We ran PET-OMat-S (machine-learned potential) on Zr$_{8}$TaW (space group No. 2) and found that its arithmetic mean of the Voigt and Reuss shear moduli is 22.22 GPa, its Young's modulus (Voigt–Reuss–Hill average) is 61.45 GPa, its Γ-point frequency of the computational cell's topmost phonon branch is 167.8 1/cm, its polycrystalline Poisson's ratio ν (Hill average) is 0.383, its polycrystalline longitudinal sound velocity is 3.752 km/s and its transverse elastic wave velocity in the polycrystal is 1.635 km/s.
We ran GFN1-xTB (tight binding) on NbTi$_{5}$C$_{6}$ (space group No. 164) and found that its arithmetic mean of the Voigt and Reuss shear moduli is 150.2 GPa, its Young's modulus (Voigt–Reuss–Hill average) is 379.7 GPa, its C$_{11}$ is 465.9 GPa, its C$_{12}$ is 158.9 GPa, its C$_{13}$ is 179.5 GPa and its C$_{33}$ is 442.2 GPa.
We ran DFT-PBEsol on K2ThCu2S4 (space group C2/m) (remark: without LO-TO splitting) and found that its highest phonon wavenumber at q = 0 (without LO–TO splitting) is 309 1/cm.
When Zr$_{2}$VB$_{4}$ (space group No. 71) (lattice parameters set to Ta$_{2}$VB$_{4}$ values) is calculated with HSEsol, the density of states within about 0.2 eV of the Fermi energy is 0.279 states/eV per atom.
When Ta$_{2}$CN (space group No. 38) is calculated with SOGGA, the volume is 11.5 Å3/atom.
When ordered InP$_{0.25}$As$_{0.25}$Sb$_{0.5}$ (space group No. 160) (under 0.5 GPa pressure) is calculated with DFT-r2SCAN, the lowest zone-centre optic mode frequency (negative when imaginary) is 29.48 1/cm.
We ran DFT-HSE06 on NbW$_{5}$Ta$_{2}$ (space group No. 139) and found that its volume is 16.4 Å3/atom.
When LaPtP (space group No. 194) is calculated with SevenNet-0 (machine-learned potential), the C$_{44}$ is 24.27 GPa, the polycrystalline Poisson's ratio ν (Hill average) is 0.395, the polycrystalline longitudinal sound velocity is 3.958 km/s, the transverse elastic wave velocity in the polycrystal is 1.646 km/s and the elastic Debye temperature θ$_{D}$ is 199.8 K.
When ordered Mg$_{0.2}$Zn$_{0.8}$S$_{0.2}$Se$_{0.8}$ (space group No. 119) (ε_[001] = +1%, uniaxial) is calculated with DFT-PBEsol, the volume is 22.4 Å3/atom.
In the lab, PbF2 (CaF2 type, Fm-3m) shows a band gap of 5.0 eV (approximate). When α-PbF$_{2}$ is calculated with RS-DDH, the calculated electronic band gap is 6.42 eV.
We ran vdW-DF3-opt2 on Au$_{3}$Ge (space group No. 221) and found that its density of states within about 0.2 eV of the Fermi energy is 0.283 states/eV per atom.
We ran r²SCAN+SOC on In$_{4}$PN$_{2}$Sb (space group No. 115) and found that its enthalpy of formation is 0.06 eV/atom.
When MnCo2Al (space group Fm-3m) is calculated with PBEsol+SOC, the density of states within about 0.2 eV of the Fermi energy is 0.548 states/eV per atom, the largest atomic spin magnetic moment is 2.636 Bohr magnetons and the largest magnitude of the atomic orbital moment μ$_{L}$ is 0.015 Bohr magnetons.
When ordered PbGe$_{3.5}$Si$_{0.5}$ (space group No. 44) is calculated with DFT-r2SCAN, the volume is 25.8 Å3/atom.
We ran DFT-r2SCAN on CdS (space group P63mc) and found that its lowest zone-centre optic mode frequency (negative when imaginary) is 20.21 1/cm.
We ran optB88-vdW on LiCdPTe$_{4}$ (space group No. 82) (ε_[110] = -2.4%, uniaxial) and found that its energy relative to the unstrained structure is 0.899 meV/atom and its tension-positive uniaxial stress is -0.347 GPa.
We ran optB88-vdW on Ni$_{2}$PtAg$_{3}$Bi$_{6}$ (space group No. 148) (+1% (0001) biaxial strain) and found that its calculated electronic band gap is 0.00 eV.
We ran DFT-r2SCAN on PdCu$_{4}$Sb (space group No. 216) (under 8 GPa pressure) and found that its volume is 13.1 Å3/atom.
In the lab, unstrained LaCuO2 (3-layer polytype, R-3m) shows a highest zone-centre phonon of 652 cm⁻¹ (powder, Raman). We ran PET-OMAD-S (machine-learned potential) on 3R-LaCuO$_{2}$ ((0001) biaxial strain, ε$_{∥}$ = +2.4%, ε$_{⊥}$ = 0) (remark: without LO-TO splitting) and found that its highest phonon wavenumber at q = 0 (without LO–TO splitting) is 599 1/cm.
When Ba3Ca4O7 (space group Immm) is calculated with DFT-HSE06, the calculated electronic band gap is 3.78 eV.
When CsAg2F3 (space group Immm) is calculated with WC (remark: without LO-TO splitting), the highest phonon wavenumber at q = 0 (without LO–TO splitting) is 319 1/cm.
When ordered Mg$_{0.5}$Zn$_{0.5}$KHF$_{2}$ (space group No. 139) is calculated with r²SCAN+D4, the average electron effective mass is 0.69 m_0.
When Pb$_{2}$MgS$_{3}$ (space group No. 164) is calculated with DD-r²SCANH, the calculated lowest direct bandgap is 1.669 eV.
We ran DFT-PBEsol on HgZn2CdSSe3 (space group Cm) and found that its compression modulus is 60 GPa.